First-principles data

crystal	space group	experiment	theory	remark	B/G ratio	P-wave velocity V_P [km s⁻¹]	speed of sound (transverse waves) [km s⁻¹]	mean acoustic wave velocity [km s⁻¹]	θ_D [K]	minimum phonon thermal conductivity [W m-1 K-1]
PbTiO3	#13	PbTiO3 (P4mm): Debye temperature 337 K (polycrystal, calorimetric, specific heat)	r2SCAN	-	1.90	3.73	2.07	2.31	267	0.66
FeP2O7	#4	-	r2SCAN+U	-	1.94	5.94	3.28	3.66	457	1.2
PbCo2(HPO3)3	Cm	-	r2SCAN+U	-	2.37	5.24	2.72	3.05	401	1.2
HgSnSe	#156	-	r2SCAN+rVV10	-	2.39	2.26	1.17	1.31	129	0.28
NbMoGa	#107	-	r2SCAN	metallic, and in good metals electrons carry most of the heat	2.05	6.00	3.26	3.64	428	1.1
PdIr5S8	#216	-	r2SCAN	metallic, and in good metals electrons carry most of the heat	4.80	4.60	1.86	2.11	243	0.69
Sc4PtCu2Ga	#166	-	r2SCAN	metallic, and in good metals electrons carry most of the heat	2.25	4.99	2.64	2.95	337	0.84
MgSn3Se4	#166	-	r2SCAN+rVV10	metallic, and in good metals electrons carry most of the heat	1.90	4.18	2.32	2.59	262	0.57
Sc2TiZn6	#191	-	r2SCAN	metallic, and in good metals electrons carry most of the heat	1.44	5.46	3.28	3.63	425	1.0
Hf3BN2	#71	-	r2SCAN	metallic, and in good metals electrons carry most of the heat	1.33	6.12	3.75	4.14	533	1.4
Ca2Bi2O2S3	#12	-	r2SCAN	-	2.12	3.95	2.13	2.37	253	0.58
HfCoGa	#189	-	r2SCAN	metallic, and in good metals electrons carry most of the heat	1.96	4.82	2.66	2.96	357	0.92
Ru2GeAs	#26	-	r2SCAN	metallic, and in good metals electrons carry most of the heat	2.01	5.84	3.20	3.56	432	1.1
L12 Co3Pt	-	-	r2SCAN	metallic, and in good metals electrons carry most of the heat	2.07	5.20	2.82	3.15	407	1.1
VOF3	#7	-	r2SCAN+rVV10	-	1.53	3.54	2.09	2.32	300	0.81
NiFe(BO3)2	R-3	-	r2SCAN+U	metallic, and in good metals electrons carry most of the heat	2.00	7.93	4.35	4.85	699	2.2
Ti4MnCu3	#123	-	r2SCAN	metallic, and in good metals electrons carry most of the heat	2.89	5.79	2.82	3.17	391	1.1
LaMoBO6	#14	-	r2SCAN	-	2.75	5.57	2.76	3.10	393	1.1
Zr3TiMn8	P3m1	-	r2SCAN	metallic, and in good metals electrons carry most of the heat	1.04	5.41	3.52	3.86	455	1.1
Y5BiSe5	#12	-	r2SCAN+rVV10	metallic, and in good metals electrons carry most of the heat	1.62	4.46	2.60	2.88	286	0.60
Au2InGaO6	C2/c	-	r2SCAN	-	2.65	5.06	2.53	2.84	370	1.1
Mn4CoZnN2	#187	-	r2SCAN	metallic, and in good metals electrons carry most of the heat	1.41	5.97	3.61	3.99	530	1.5
Cr2Se3	#12	Cr2Se3 (R-3): longitudinal speed of sound 4.098 km/s (polycrystal, quoted from Zhang et al.), transverse speed of sound 2.5 km/s (polycrystal, quoted from Zhang et al.)	r2SCAN	metallic, and in good metals electrons carry most of the heat	1.71	4.76	2.73	3.03	332	0.77
La6Au2CO	#14	-	r2SCAN	metallic, and in good metals electrons carry most of the heat	2.83	3.58	1.75	1.97	198	0.45
Y4PtPS2	#10	-	r2SCAN	metallic, and in good metals electrons carry most of the heat	1.90	4.97	2.76	3.08	324	0.73
TaRu3Ge2	#123	-	r2SCAN	metallic, and in good metals electrons carry most of the heat	3.11	5.36	2.54	2.86	351	0.99
Ag2BeSiSe4	#82	-	r2SCAN	-	3.25	4.06	1.90	2.14	226	0.55
Ag4Zn4Al	#139	-	r2SCAN	metallic, and in good metals electrons carry most of the heat	3.33	4.16	1.93	2.17	259	0.72
SrNb3Se6	#193	-	r2SCAN+rVV10	metallic, and in good metals electrons carry most of the heat	1.66	4.30	2.48	2.76	281	0.61
AgSn3Se6	#146	-	r2SCAN+rVV10	metallic, and in good metals electrons carry most of the heat	2.71	3.50	1.74	1.95	197	0.44
Ca4TiTa3N8	#166	-	r2SCAN	metallic, and in good metals electrons carry most of the heat	1.33	7.43	4.55	5.02	654	1.8
BaRh2GeAs	#107	-	r2SCAN	metallic, and in good metals electrons carry most of the heat	1.87	4.21	2.35	2.62	280	0.64